With PBEsol, we obtain for GaAlAsSb in P3m1 (-1% biaxial strain in the (0001) plane) a lowest optical phonon at the zone centre (negative if imaginary) of 47.87 cm⁻¹. With MACE-MPA-0 (machine-learned potential), we obtain for MgIn₃ in Pm-3m (on the lattice of NaIn3) a bulk modulus of 25 GPa. With r2SCAN, we obtain for LaAg in Pm-3m a bulk modulus of 55 GPa. In the lab, it shows a bulk modulus of 48.9 GPa (270 K, from measured elastic constants). Calculations on HfV5N6 in P-6m2 with PET-OMat-S (machine-learned potential) yield a formation energy of -1.14 eV per atom. Calculations on ScGa₃O₆ in Cm with MACE-MPA-0+D3(BJ) (machine-learned potential) yield a volume of 10.7 Å³ per atom. Calculations on a sheet of ReSSe with r2SCAN (remark: doubtful) yield a work function of 4.22 eV. Calculations on In₂SiGeO₇ in Cm with PBE yield a mean electron effective mass of 0.30 electron masses. With r2SCAN, we obtain for Co2FeSi in Fm-3m a net magnetic moment of 1.50 μB per atom. Experiment gives it a net moment of 1.49 μB/atom (at 5 K, by SQUID magnetometry, on a polycrystal). Calculations on MnFe₂Co in Cmmm (+1.5% biaxial strain in the (100) plane) with rVV10 yield a net magnetic moment of 1.74 μB per atom. With PBE, we obtain for Hf3NbC2N2 in Cm (-4.5% uniaxial strain along [001]) a volume of 11.6 Å³ per atom. Calculations on Sr₇CaTi₈O₂₄ in Pm-3m (+1% biaxial strain in the (111) plane, other dimensions held) with rigid-ion Morse (force field) yield an energy relative to the unstrained cell of 3.079 meV/atom and a mean in-plane stress, positive in tension of 4.015 GPa. With PBEsol, we obtain for PbSnPCl in R3m an elastic constant C33 of 55.13 GPa and an elastic constant C44 of 29.51 GPa. Calculations on cubic dimagnesium stannide (on the lattice of Mg2Pb) with PET-OMAD-S (machine-learned potential) (remark: without LO-TO splitting) yield a highest zone-center phonon frequency of 197 cm⁻¹. In the lab, unstrained Mg2Sn (antifluorite, Fm-3m) shows a highest zone-centre phonon of 221 cm⁻¹ (ceramic, 300 K, Raman spectroscopy). Calculations on GaAl3O6 in R3 (-1.5% biaxial strain in the (11-20) plane) with PBEsol yield a strain normal to the (11-20) plane of 0.970 %. With GW (G₀W₀@PBE), we obtain for TaVO₅ in Pm (at 20 GPa) a computed band gap of 2.51 eV. With HSEsol, we obtain for stannic oxide in P3₂21 a computed band gap of 3.34 eV. Experimentally, SnO2 (tetragonal, P42/mnm) has a band gap of 3.6 eV. Calculations on SrZn₂Sb₂ in P-3m1 (-1.5% uniaxial strain along [11-20]) with r2SCAN yield a volume of 27.0 Å³ per atom. Experimentally, unstrained SrZn2Sb2 (P-3m1) has a volume of 27.06 Å³/atom (diffraction). Calculations on NbBiCl in R3m with LAK (remark: doubtful) yield a density of states within about 0.2 eV of the Fermi level of 0.460 states/eV per atom. Calculations on SnSiC₂ in P6₃mc with r2SCAN yield a hole mass (harmonic mean over directions) of 0.503 m_e. Calculations on YLuO3 in P3m1 (P3m1 order with 17% unlike pairs) with vdW-DF-cx (remark: doubtful: it includes the strain energy of another functional's geometry) yield a formation energy of -3.85 eV per atom. Calculations on a two-dimensional (2D) nanosheet of BiSbS₃ (+1.6% biaxial strain in its plane) with r2SCAN (remark: doubtful) yield an electron affinity of 5.53 eV. Calculations on cobalt monosilicide in Fm-3m with PBE yield a density of states within about 0.2 eV of the Fermi level of 0.767 states/eV per atom, a mean Fermi velocity of 4.235 10⁵ m/s and an energy relative to the P213 structure of 703.1 meV/atom. Calculations on alpha-manganese(II) telluride (+0.5% uniaxial strain along [1-100]) with PBEsol (remark: doubtful) yield a density of states within about 0.2 eV of the Fermi level of 0.196 states/eV per atom. With PBE, we obtain for LaSnAlTiO₆ in F-43m a mean electron effective mass of 1.20 electron masses. Calculations on aluminium nitride in P6₃/mmc (at 2 GPa) with rev-vdW-DF2 yield a lattice constant a of 3.115 Å, a lattice constant c of 6.828 Å, a density of 2.373 g/cm³ and a mean distance to the nearest neighbour of 1.798 Å. Experimentally, AlN (P63mc) at ambient pressure has a density of 3.28 g/cm³ (substrate ceramic). Experimentally, AlN (graphite-like (g-AlN), P63/mmc) has a = 3.08 Å (film, few-monolayer epitaxial layer on nitrided Si(111)). With PBE, we obtain for LaBiFe₂O₆ in R3 (remark: doubtful) a hole mass (harmonic mean over directions) of 2.838 m_e. With EAM (force field), we obtain for CoAu₂Cu in C2/m a lowest optical phonon at the zone centre (negative if imaginary) of 86.28 cm⁻¹. With PBE, we obtain for MnFeCo2Ni4 in Pmm2 (+2% uniaxial strain along [100]) a net magnetic moment of 1.43 μB per atom. With PBE, we obtain for PbZrS₃ in P4mm (remark: doubtful) a mean electron effective mass of 0.46 electron masses. Calculations on CrNbCN in R3m with PET-OMat-S (machine-learned potential) yield a lowest optical phonon at the zone centre (negative if imaginary) of 165.2 cm⁻¹. With PBEsol, we obtain for GaHf₂NbO₈ in I-4 a volume of 10.6 Å³ per atom. Calculations on CoPd₃GeSi₃ in Pm with PET-OMat-S (machine-learned potential) yield a bulk modulus of 146 GPa.